| Compound | Space group | System | lab value | Functional | Remark | Result |
|---|---|---|---|---|---|---|
| CaC2 | I4/mmm | - | highest zone-centre phonon = 1864 cm⁻¹ (powder, Raman at room temperature) | r²SCAN | without LO-TO splitting | ω_max(Γ) 1910 cm-1 |
| LiCl | No. 186 | - | LiCl (Fm-3m): electronic permittivity = 2.7 (table mostly at 300 K) | r²SCAN | - | phonon frequency ω of the mode with the highest Raman intensity 312 cm-1; percentage contribution of the strongest mode to the total integrated Raman intensity 38; Raman scattering efficiency S of the strongest mode 2.7 ×10⁻⁹ per cm per sr; Raman efficiency (total) 7.3 ×10⁻⁹ per cm per sr; directionally averaged high-frequency permittivity 2.39 |
| HgGeS | Pmmn | - | - | HSE06 with spin–orbit coupling | - | relaxation-time-normalized electrical conductivity of the undoped crystal parallel to the c axis at room temperature 25 ×10¹⁸ per Ω m s; relaxation-time-normalized electrical conductivity of the undoped crystal parallel to the c axis at 600 K 27 ×10¹⁸ per Ω m s; relaxation-time-normalized electrical conductivity of the undoped crystal parallel to the c axis at 900 K 30 ×10¹⁸ per Ω m s |
| SrTi4(AsO4)6 | No. 148 | - | - | r²SCAN | - | Sr-projected mean phonon frequency 107 cm-1; Ti-projected mean phonon frequency 320 cm-1; As-projected mean phonon frequency 332 cm-1; O-projected mean phonon frequency 459 cm-1 |
| Ca2MgBiSb | Cmc21 | - | - | HSE06 with spin–orbit coupling | - | 300 K intrinsic carrier concentration 4.8e+15 per cm³; 600 K intrinsic carrier concentration 4.5e+17 per cm³; 900 K intrinsic carrier concentration 2.8e+18 per cm³ |
| pentahydrite (MgSO4·5H2O) | - | n-type conduction | - | r2SCAN with spin–orbit coupling | - | S at carrier concentration 1e+18 cm⁻³ and T = 600 K -498 uV/K; S at carrier concentration 1e+19 cm⁻³ and T = 600 K -303 uV/K; S at carrier concentration 1e+20 cm⁻³ and T = 600 K -128 uV/K |
| ordered Mg0.75Zn0.25O | No. 8 | - | - | r²SCAN | - | VBM shift per unit temperature at room temperature excluding lattice expansion 0.31 meV/K; VBM ZPR (fixed lattice) 282 meV; VBM renormalization at room temperature without thermal expansion 337 meV |
| LiBaBi | No. 194 | - | - | r2SCAN+rVV10 | - | average self-force constant of Li 34 N/m; average self-force constant of Ba 51 N/m; average self-force constant of Bi 59 N/m |